Calculated properties

With PBE, we obtain for tetragonal Ruddlesden-Popper Sr₃Hf₂O₇ ([110] axis strained uniaxially by +1.2%) an a of 4.146 Å, a lattice parameter c of 20.99 Å, a mass per unit volume of 6.738 g/cm3, an average nearest-neighbor distance of 2.201 Å, a shortest center-to-vertex distance in the Hf coordination polyhedron of 2.072 Å and a maximum first-shell bond length around hafnium of 2.090 Å. Calculations on SiSn (space group P3̄m1) with PBEsol yield an a of 4.150 Å, a lattice parameter c of 7.090 Å, a mass per unit volume of 4.611 g/cm3, an average nearest-neighbor distance of 2.533 Å and a shortest interatomic distance involving Sn of 2.590 Å. With PBE, we obtain for NaLiMn₂S₄ (space group Pmm2) (remark: not the ground state) an a of 3.479 Å, a unit cell dimension b of 5.294 Å, a lattice parameter c of 7.652 Å, a mass per unit volume of 3.158 g/cm3, an average nearest-neighbor distance of 2.458 Å and a shortest center-to-vertex distance in the Na coordination polyhedron of 2.664 Å. Calculations on ScInAl₂N₄ (space group Pm) (+1% isotropic strain within the (100) plane) with PBEsol yield an a of 5.076 Å, a unit cell dimension b of 3.324 Å, a lattice parameter c of 5.933 Å, a mass per unit volume of 4.474 g/cm3, an average nearest-neighbor distance of 1.952 Å and a shortest center-to-vertex distance in the Sc coordination polyhedron of 2.071 Å. Calculations on NbNO (space group I4₁md) (at 16 GPa) with PBE yield an a of 3.894 Å, a lattice parameter c of 9.723 Å, a mass per unit volume of 5.537 g/cm3, an average nearest-neighbor distance of 1.920 Å, a shortest center-to-vertex distance in the O coordination polyhedron of 1.951 Å and a maximum first-shell bond length around oxygen of 1.951 Å. With PBEsol, we obtain for SrZrCo4As4 (space group C2/m) (no spin) an a of 10.70 Å, a unit cell dimension b of 3.899 Å, a lattice parameter c of 7.823 Å, a mass per unit volume of 7.787 g/cm3 and an average nearest-neighbor distance of 2.413 Å. With PBEsol, we obtain for tetragonal lead titanate (space group P4mm) an a of 3.875 Å, a lattice parameter c of 4.207 Å, a mass per unit volume of 7.968 g/cm3, an average nearest-neighbor distance of 1.996 Å, a shortest center-to-vertex distance in the Ti coordination polyhedron of 1.773 Å and a maximum first-shell bond length around titanium of 1.970 Å. When it is measured, a = 3.9, c = 4.142 Å (tetragonal perovskite, 298 K, X-ray powder diffraction) and the density is 8.014 g/cm³ (perovskite, from unit-cell volume). Calculations on MnPS₃ (manganese phosphorus trisulfide) (space group C2/m) (+0.5% isotropic strain within the (001) plane) with rev-vdW-DF2 yield an a of 6.023 Å, a unit cell dimension b of 10.45 Å, a lattice parameter c of 6.685 Å, a mass per unit volume of 3.011 g/cm3, an average nearest-neighbor distance of 2.152 Å and a shortest center-to-vertex distance in the S coordination polyhedron of 2.046 Å. Experimentally, MnPS3 (C2/m) has a = 6.083, b = 10.534, c = 6.801 Å (powder XRD refinement, on the paper's own axes).